Computed values

GeO₂ (Pnma) / PBEsol / mean electron mass: 0.38 m_e
IInMgS₂ (P2/m) / PBE+D3(BJ) (remark: doubtful) / hole mass (harmonic mean over directions): 0.799 m_e
LuNi2Si2 (I4/mmm), -2% biaxial strain in the (001) plane / r²SCAN (remark: without LO-TO splitting) / top optical phonon: 426 cm-1
BN₂Sc (Cm), (001) biaxial strain, ε = +1% / CHGNet 0.3.0 (machine-learned potential) / energy relative to the unstrained cell: 1.842 meV/atom / mean in-plane stress, positive in tension: 2.846 GPa
Ta2Br (C2/m) / PBEsol / transverse speed of sound in a polycrystal: 2.124 km/s / elastic Debye temperature: 266.4 K
titanium niobium silicide (TiNbSi₄) (F222), uniaxial strain ε = +1.5% along [001] / PBE / density of states within about 0.2 eV of the Fermi level: 0.269 states/eV per atom
vanadium tungsten oxide (VWO₅) (Pmn2₁), (001) biaxial strain, ε = +2.4% / WC / net moment: 0.14 μB/atom
TiPdZn₂ intermetallic (Fm3̄m), uniaxial strain ε = +2.4% along [110] / LAK / density of states within about 0.2 eV of the Fermi level: 0.457 states/eV per atom / mean Fermi velocity: 3.225 10⁵ m/s
CN₂NbTa₂ (Cm), ordering with Cm symmetry, 44% of pairs unlike / r²SCAN (remark: doubtful: it includes the strain energy of another functional's geometry) / energy relative to the Pm order: -6.722 meV/atom
Rb3LiGe4 (Pnma) / PBEsol (remark: doubtful) / hole mass (harmonic mean over directions): 0.649 m_e
Ge₃O₈Sn (P2), uniaxial strain ε = +1% along [001] / optB88-vdW / computed band gap: 1.03 eV
zirconium titanium sulfide (ZrTiS₄) (P3̄m1), (0001) biaxial strain, ε = +1.2% / LDA / volume: 19.5 Å³/atom
Ge₂S₆ScTa (Fm3̄m) / PET-OMat-S (machine-learned potential) / lowest optical phonon at the zone centre (negative if imaginary): -196.7 cm⁻¹
Cr₂I₂OS (Pmm2) / rev-vdW-DF2 / volume: 22.9 Å³/atom
β-MoTe₂ / PBE+D3(BJ) / lattice constant a: 6.336 Å / lattice constant b: 3.469 Å / lattice constant c: 13.27 Å / density: 8.019 g/cm³ / mean distance to the nearest neighbour: 2.729 Å / β of the conventional cell: 94.05 °; vs experiment: a = 6.335, b = 3.471, c = 13.853 Å (monoclinic 1T', powder, 300 K, X-ray pair distribution function refinement, on the paper's own axes), density 7.67 g/cm³ (β, monoclinic)
ScGaS3 (R3c) / PBE / energy of formation: -1.18 eV/atom
SrGa2As2 (P21/c) / GLLB-SC / computed smallest direct gap: 2.143 eV
Cu4SbAs (P4mm), -2% uniaxial strain along [100] / AM05 / computed band gap: 0.00 eV
CN₃Nb₄ (R3̄m) / PBEsol / energy of formation: -1.08 eV/atom
CdHgCl2Br2 (P21/m), P21/m order with 67% unlike pairs / LDA (remark: doubtful: it includes the strain energy of another functional's geometry) / energy of formation: -0.94 eV/atom
scheelite-type O₄SiZr, (100) biaxial strain, ε = +2% / PBE0@PBE / computed smallest direct gap: 7.145 eV
IrCu₃ intermetallic (I4/mmm) / PBEsol / resistivity times mean free path, ρλ (in the basal plane): 10.42 10⁻¹⁶ Ω m² / resistivity times mean free path, ρλ (along c): 21.00 10⁻¹⁶ Ω m²
NiAs-type AsTi (P6₃/mmc) / PET-OMat-S (machine-learned potential) / energy of formation: -0.90 eV/atom
2H-CSi, (0001) biaxial strain, ε = +2% / HSE06@PBE / computed smallest direct gap: 4.779 eV; vs experiment: unstrained CSi (3C, F-43m): smallest direct gap 6.0 eV (298 K)